DFT results

zircon erbium orthovanadate was studied in HSEsol (remark: 4f levels left out), where its theoretical energy band gap equals 4.57 eV. Within r²SCAN+D3, Rb(H2SeO3)(HSeO3) in P212121 is found to have a unit-cell parameter a of 5.896 Å, a cell length b of 6.163 Å and a lattice constant c of 17.697 Å. As measured, Rb(H2SeO3)(HSeO3) (P212121) has a = 5.899, b = 6.243, c = 17.909 Å (diffraction, on the paper's own axes). Within PBEsol+U, gadolinium cuprate in I4/mmm (remark: of the electrons alone, at long wavelengths, on the crystal relaxed again in that, with a U of 7 eV on Cu) is found to have a refractive index of 2.63 and a birefringence Δn of 0.649. montebrasite (LiAl(PO4)(OH)) was studied in r²SCANh, where its low-frequency dielectric constant equals 6.8. Within BEEF-vdW, with its ensemble's spread, A15 V3Ir is found to have an E_f of -0.47 eV per atom. Within PBE, MnI2 in P-3m1 is found to have a theoretical minimum direct energy gap of 1.65 eV. Experimentally, MnI2 (P-3m1) has a band gap of 4.4 eV (film, 1 layer, scanning tunnelling microscopy and spectroscopy). Within GLLB-SC, beta-silver iodide in P63mc (geometry from r2SCAN plus rVV10 nonlocal correlation) is found to have a theoretical energy band gap of 2.56 eV. In experiments on it, the band gap is 2.8 eV. Within vdW-DF2, VAu2 in Cmcm is found to have an atomic volume of 18.9 A^3/atom. When it is measured, the volume is 15.93 Å³/atom (diffraction). Within revPBE, gadolinium calcium oxyborate in Cm is found to have a spin magnetic moment of Gd of 6.79 Bohr magnetons. Within revPBE, gadolinium orthoferrite (GdFeO3) is found to have a single-crystal elastic constant C33 of 249 GPa, a single-crystal elastic constant C44 of 71.4 GPa and a single-crystal elastic constant C66 of 94.3 GPa. Within vdW-DF3-opt2, rock-salt SrS in Fm-3m is found to have a zone-center transverse-optic mode frequency ω_TO of 189 1/cm. Measurements on it find a zone-centre TO phonon of 194 cm⁻¹ (NaCl type). Within CAM-B3LYP, Ba2CuTeO6 in C2/m (using the r²SCAN-relaxed structure) is found to have a theoretical minimum direct energy gap of 6.72 eV.